Compound	Space group	expt.	Theory	Remark	Volume [Å³ per atom]
HgCd3SeS3	No. 6	-	Stillinger-Weber (force field)	-	25.6
Co4ScSm	No. 216	-	PBEsol	doubtful	13.9
AlIn3P3Sb	No. 25	-	PBEsol	-	26.0
CoFeTaSc	No. 99	-	SevenNet-l3i5 (machine-learned potential)	-	14.8
CuCo	No. 164	-	PBEsol	-	10.9
CoTi3	No. 221	-	PBE	-	15.2
W	-	volume = 15.85 Å³/atom (diffraction)	EAM (force field)	-	15.8
BiSbSeTe2	No. 160	-	rev-vdW-DF2	-	31.8
Li2RhGa	F-43m	volume = 13.72 Å³/atom (diffraction)	PBEsol	-	12.9
B3 MgTe	-	MgTe (P63mc): volume = 32.42 Å³/atom (diffraction)	MACE-MPA-0 (machine-learned potential)	-	34.1
Cd7Ag	Fm-3m	-	PBEsol	-	20.1
CdMgCa2Si4O12	No. 5	-	PET-OMat-S (machine-learned potential)	-	12.1
Ga2Sc3N5	No. 139	-	PET-OMAD-S (machine-learned potential)	-	10.6
CdMgTe2	No. 160	-	r²SCAN	-	34.5
bct Sn	I4/mmm	volume = 29.51 Å³/atom (diffraction)	revPBE	-	29.2
HfSiO4	No. 46	HfSiO4 (I41/amd): volume = 10.73 Å³/atom (diffraction)	PBE	-	25.5